HSE run on Na2ZrF6 in P-31m finished: calculated largest spacing between adjacent energy levels near the Fermi level = 9.400 eV, calculated HOMO-LUMO energy gap ΔE_HL = 9.400 eV
B1WC run on trigonal SbTe in P-3m1 (remark: doubtful) finished: calculated largest spacing between adjacent energy levels near the Fermi level = 0.320 eV, calculated HOMO-LUMO energy gap ΔE_HL = 0.320 eV
HSE run on hexagonal LuCaNaH6 in P-6, neutral sodium-on-lutetium antisite defect (Na_Lu), 54 atoms/cell finished: calculated largest spacing between adjacent energy levels near the Fermi level = 4.080 eV, calculated HOMO-LUMO energy gap ΔE_HL = 0.000 eV
HSE run on Ga2AlB2P5 in Cm, Ge substituting for Ga (site 2 of 2), 1 in 10 finished: calculated largest spacing between adjacent energy levels near the Fermi level = 1.301 eV, calculated HOMO-LUMO energy gap ΔE_HL = 0.000 eV
r²SCAN run on monoclinic ZnCd3S4 in Cc, neutral zinc vacancy (V_Zn), 32 atoms/cell (remark: doubtful: the moment doesn't fit the electron count, so bands are partly filled on this k-mesh) finished: calculated largest spacing between adjacent energy levels near the Fermi level = 1.618 eV, calculated HOMO-LUMO energy gap ΔE_HL = 0.000 eV
GGA-PBEsol run on KLaTi2O6 in P4/mmm, Hf substituting for Ti, 1 in 8 finished: calculated largest spacing between adjacent energy levels near the Fermi level = 1.867 eV, calculated HOMO-LUMO energy gap ΔE_HL = 1.867 eV
r²SCAN0 run on La3CuSiS7 in P63 finished: calculated largest spacing between adjacent energy levels near the Fermi level = 3.554 eV, calculated HOMO-LUMO energy gap ΔE_HL = 3.554 eV
vdW-DF3-opt2 run on InGaN2 in Cm, Zn substituting for In (site 2 of 4), 1 in 8 finished: calculated largest spacing between adjacent energy levels near the Fermi level = 0.425 eV, calculated HOMO-LUMO energy gap ΔE_HL = 0.000 eV [experimental value: In0.5Ga0.5N (alloy, wurtzite, P63mc): band gap 1.75 eV (film, 295 K, optical absorption)]
HSE06+D3(BJ) run on rhombohedral VTe2H in R3m finished: calculated largest spacing between adjacent energy levels near the Fermi level = 1.225 eV, calculated HOMO-LUMO energy gap ΔE_HL = 1.225 eV
evGW@r²SCAN run on O2PdRb2 in Cmc21, K on the Rb site (4-fold site), 1 in every 12 substituted finished: calculated largest spacing between adjacent energy levels near the Fermi level = 3.861 eV, calculated HOMO-LUMO energy gap ΔE_HL = 3.861 eV
vdW-DF3-opt2 run on stannite Cu2ZnGeSe4 in I-42m finished: calculated largest spacing between adjacent energy levels near the Fermi level = 0.297 eV, calculated HOMO-LUMO energy gap ΔE_HL = 0.000 eV [experimental value: Cu2ZnGeSe4 (phase not stated): band gap 1.6 eV (direct)]
HISS run on monoclinic Hg5CdSTe5 in Cm, neutral tellurium-on-mercury antisite defect (Te_Hg) (site 2 of 5), 36 atoms/cell (remark: doubtful) finished: calculated largest spacing between adjacent energy levels near the Fermi level = 0.779 eV, calculated HOMO-LUMO energy gap ΔE_HL = 0.779 eV